Computed values

In₄Ga₄P₅As₃ in Cm, +0.8% axial strain in the [010] direction
functional: PBE+D3(BJ)
hole conductivity effective mass (directional harmonic mean): 0.107 m_0
strain energy per atom: 0.461 meV/atom
σ_uniaxial (tensile > 0): 0.743 GPa

tin hafnium titanium oxide Sn₂HfTiO₆ in Pmm2
functional: DFT (PBE)
remark: doubtful
hole conductivity effective mass (directional harmonic mean): 0.505 m_0

GeSi₂N₄ in Pm
functional: DFT (PBE)
hole conductivity effective mass (directional harmonic mean): 1.189 m_0

indium sulfide InS, 2D sheet, biaxial in-plane strain ε = +1%
functional: PW91
hole conductivity effective mass (directional harmonic mean): 0.554 m_0
strain energy per atom: 1.196 meV/atom
mean in-plane stress (σxx + σyy)/2 (negative in compression): 0.334 N/m

Sn₃Se₄S₂, 2D sheet, uniaxial strain of +2% in the sheet plane, transverse to the shortest primitive vector
functional: DFT (PBEsol)
hole conductivity effective mass (directional harmonic mean): 0.409 m_0
strain energy per atom: 2.826 meV/atom
σ2D (uniaxial, tensile positive): 1.177 N/m

SiGe in Cm, strained +3% in shear between [010] and [001]
functional: optB88-vdW
hole conductivity effective mass (directional harmonic mean): 0.127 m_0

TiZr₂SiO₈ in Cmm2
functional: DFT (PBE)
hole conductivity effective mass (directional harmonic mean): 2.467 m_0

Au₈O₃S in P-42m, +1.6% biaxial strain in (001), no Poisson relaxation
functional: DFT-LDA
hole conductivity effective mass (directional harmonic mean): 0.710 m_0

Al₄B₃P₇ in Cm, -0.5% (001) biaxial strain
functional: PBE+D3
hole conductivity effective mass (directional harmonic mean): 0.357 m_0

TiS3 in P21/m, +1.5% biaxial strain in the (001) plane, other dimensions held
functional: PBE+D3(BJ)
remark: doubtful
hole conductivity effective mass (directional harmonic mean): 0.700 m_0
measured: unstrained TiS3 (P21/m): hole mass = 0.37 m_e (along a, nano-ARPES)

W2Mo2Se7Te in P3m1
functional: PBE+D3(BJ)
hole conductivity effective mass (directional harmonic mean): 1.231 m_0
Voigt–Reuss–Hill shear modulus: 42.74 GPa
Young's modulus (Voigt–Reuss–Hill average): 102.1 GPa
second-order elastic constant C11: 186.8 GPa
second-order elastic constant C12: 37.27 GPa

Cs3Rb2Br2I3 in I4/mmm, +2.4% uniaxial strain along [001]
functional: DFT (PBEsol)
hole conductivity effective mass (directional harmonic mean): 1.074 m_0
strain energy per atom: 1.956 meV/atom
σ_uniaxial (tensile > 0): 0.520 GPa

h-BN, -0.75% axial strain in the [0001] direction
functional: DFT-LDA
remark: doubtful
hole conductivity effective mass (directional harmonic mean): 0.911 m_0

GeSi₂O₆ in C2
functional: rSCAN
remark: doubtful
hole conductivity effective mass (directional harmonic mean): 3.334 m_0

InBN₂ in R3m, 5 GPa
functional: optB88-vdW
hole conductivity effective mass (directional harmonic mean): 0.351 m_0

CdMnSeTe in R3m, ferromagnetically ordered
functional: r2SCAN meta-GGA
hole conductivity effective mass (directional harmonic mean): 0.215 m_0
maximum site-projected spin moment: 4.369 μB

potassium lithium tantalum oxide KLiTa₂O₆ in C2, +2% (010) biaxial strain
functional: DFT-LDA
remark: doubtful
hole conductivity effective mass (directional harmonic mean): 1.570 m_0

Ta3SbN4O4 in Cm
functional: DFT (PBE)
remark: doubtful
hole conductivity effective mass (directional harmonic mean): 1.175 m_0

lead hafnium tin oxide Pb₂HfSnO₆ in P4/mmm
functional: DFT (PBE)
hole conductivity effective mass (directional harmonic mean): 1.732 m_0

Ga₄Al₃As₆Sb in I-4m2
functional: DFT (PBEsol)
hole conductivity effective mass (directional harmonic mean): 0.135 m_0

Sn₃Ge₃N₈ in Pm
functional: mBJ
remark: doubtful
hole conductivity effective mass (directional harmonic mean): 2.454 m_0

strontium aluminum niobium oxide Sr₂AlNbO₆ in P4/mmm, +1.5% axial strain along [100] at fixed cross-section
functional: DFT (PBE)
hole conductivity effective mass (directional harmonic mean): 1.259 m_0
strain energy per atom: 2.843 meV/atom
σ_uniaxial (tensile > 0): 4.697 GPa

cadmium titanium tin oxide Cd₂TiSnO₆ in R3, -2% (0001) biaxial strain
functional: DFT (PBEsol)
hole conductivity effective mass (directional harmonic mean): 1.117 m_0
avg. in-plane stress (+ = tension): -6.261 GPa

BeCdSeS in Pmm2
functional: DFT (PBEsol)
hole conductivity effective mass (directional harmonic mean): 0.339 m_0

KYSn2O6 in Amm2, at 7.5 GPa
functional: GLLB-SC
hole conductivity effective mass (directional harmonic mean): 1.813 m_0

ZnCdSSe in Pm, -1% uniaxial strain along [010]
functional: DFT (PBE)
hole conductivity effective mass (directional harmonic mean): 0.243 m_0
strain energy per atom: 0.553 meV/atom
σ_uniaxial (tensile > 0): -0.616 GPa

cadmium zinc selenide CdZn₂Se₃ in P3m1, +1.5% axial strain in the [11-20] direction
functional: r2SCAN meta-GGA
hole conductivity effective mass (directional harmonic mean): 0.365 m_0
strain energy per atom: 1.039 meV/atom
σ_uniaxial (tensile > 0): 0.896 GPa

hafnium zirconium oxide HfZrO₄ in Pmmn, +2% biaxial strain in (001), no Poisson relaxation
functional: vdW-DF-cx
remark: doubtful
hole conductivity effective mass (directional harmonic mean): 1.382 m_0

cadmium zinc telluride Cd₅Zn₃Te₈ in Cm
functional: DFT (PBE)
hole conductivity effective mass (directional harmonic mean): 0.156 m_0

tetragonal chalcocite (Cu₂S), +1% axial strain in the [110] direction
functional: r2SCAN meta-GGA
remark: doubtful
hole conductivity effective mass (directional harmonic mean): 1.001 m_0
measured: unstrained Cu2S (γ): hole mass = 0.58 m_e (single crystal, 300 K, thermoelectric power)

lithium silver chloride LiAgCl₂ in R-3m
functional: PW91
remark: doubtful
hole conductivity effective mass (directional harmonic mean): 2.046 m_0

perovskite KTaO₃, +1.6% (111) biaxial strain
functional: DFT (PBEsol)
remark: doubtful
hole conductivity effective mass (directional harmonic mean): 1.490 m_0